First-principles data

At the DFT (r2SCAN) level, a (100)-oriented V$_{4}$BS$_{8}$ surface (F$\bar{4}$3m) shows a surface energy of 0.45 J/m².
When BaYAgTe3 (Cmcm) is measured, the volume is 31.42 Å³/atom (diffraction). At the r²SCAN+rVV10 level, BaYAgTe$_{3}$ (Cmcm) shows a volume of 32.0 Å³ per atom.
According to r²SCAN+rVV10, Co$_{3}$MnSe$_{4}$ (Pmn2$_{1}$) has a volume of 21.8 Å³ per atom.
According to DFT (r2SCAN), LiAgFeNbO$_{5}$ (Cmc2$_{1}$) has a formation energy of -1.99 eV per atom.
At the DFT (r2SCAN) level, Ta6AuC5 (P63/mmc) shows a density of 15.07 g/cm³, a cohesive energy of 8.06 eV/atom and a states at Fermi level of 0.34 per eV per atom.
At the DFT (r2SCAN) level, Sc$_{9}$Ti$_{16}$N$_{30}$ (C2/m) shows a bulk modulus of 190 GPa.
At the DFT (r2SCAN) level, CoAgSnGe$_{2}$ (P3$_{1}$21) shows a density of 8.07 g/cm³, an energy above competing phases of 198 meV/atom, a cohesive energy of 3.57 eV/atom and a states at Fermi level of 0.44 per eV per atom.
According to DFT (r2SCAN), a (10$\bar{1}$1)-oriented Mn$_{3}$Pd surface (R$\bar{3}$m) has a surface energy of 1.60 J/m².
At the DFT (r2SCAN) level, Ti$_{3}$Mn$_{3}$FePd$_{9}$ (P$\bar{3}$m1) shows a volume of 14.8 Å³ per atom.
At the r²SCAN+U level, Ti3V10O16 (R-3m) shows a magnetisation with spins free to turn of 0.00 T and a net moment per magnetic atom with spins free to turn of 0.00 μB.
According to r²SCAN+U+rVV10, FePdSbO$_{5}$ (P2$_{1}$/c) has a magnetic moment of 0.00 μB per atom.
According to DFT (r2SCAN), Ta$_{2}$O$_{2}$N (P6$_{3}$/m) has a magnetic moment of 0.00 μB per atom.
At the hybrid DFT (HSE06) level, Be4As2S (I-4m2) shows a calculated least direct gap of 2.00 eV.
At the DFT (r2SCAN) level, ZrWB$_{4}$ (P6/mmm) shows a bulk modulus of 289 GPa.
At the DFT (r2SCAN) level, beta-berlinite (aluminium phosphate) shows a magnetic moment of 0.00 μB per atom.
At the G0W0 from r²SCAN level, NaCa$_{3}$RuO$_{6}$ (R$\bar{3}$c) (start: r²SCAN) shows a band gap by G0W0 from r2SCAN of 2.62 eV, a least direct gap within one spin by G0W0 from r2SCAN of 2.63 eV, a splitting of the conduction edge between the spins by G0W0 from r2SCAN of 0.00 eV and a splitting of the valence edge between the spins by G0W0 from r2SCAN of 0.00 eV.